Calculated properties

CuZn₂O₃ (Imm2, #44) | SevenNet-l3i5 (machine-learned potential) (remark: without LO-TO splitting) | top zone-centre optical mode: 472 cm^-1
Ni3Si (Pm-3m), -1% biaxial strain in the (001) plane | AM05 (remark: without LO-TO splitting) | top zone-centre optical mode: 352 cm^-1
InGaS₂ (P6̄m2, #187) | optB88-vdW (remark: without LO-TO splitting) | top zone-centre optical mode: 332 cm^-1
SnGeSSe (R3m, #160) | PET-OMAD-S (machine-learned potential) (remark: without LO-TO splitting) | top zone-centre optical mode: 220 cm^-1
β-MgCl2 (P-3m1) | DFT (LDA) (remark: without LO-TO splitting) | top zone-centre optical mode: 365 cm^-1
platinum disulfide, ultrathin sheet | WC (remark: without LO-TO splitting) | top zone-centre optical mode: 335 cm^-1
RuPbS4 (Cmmm) | PET-OMat-S (machine-learned potential) (remark: without LO-TO splitting) | top zone-centre optical mode: 341 cm^-1
rhombohedral Bi2Se3 (R-3m), at 3 GPa | GFN1-xTB (tight binding) (remark: without LO-TO splitting) | top zone-centre optical mode: 214 cm^-1; vs observed: Bi2Se3 (rhombohedral tetradymite, R-3m) at ambient pressure: highest zone-centre phonon 178.2 cm⁻¹ (single crystal, 10 K, Raman scattering)
Cd₂SbBr (R3̄m, #166) | DFT-PBE (remark: without LO-TO splitting) | top zone-centre optical mode: 116 cm^-1
Cs4SnPb3Br12 (Im-3m) | MACE-MPA-0 (machine-learned potential) (remark: without LO-TO splitting) | top zone-centre optical mode: 172 cm^-1
orthorhombic calcium chloride (Pnnm, #58), (010) plane strained biaxially by -2.4% | DFT-PBE (remark: without LO-TO splitting) | top zone-centre optical mode: 241 cm^-1
LaNi₂Ge₂ (I4/mmm, #139), [001] axis strained by +1%, remaining dimensions unchanged | DFT-PBEsol (remark: without LO-TO splitting) | top zone-centre optical mode: 241 cm^-1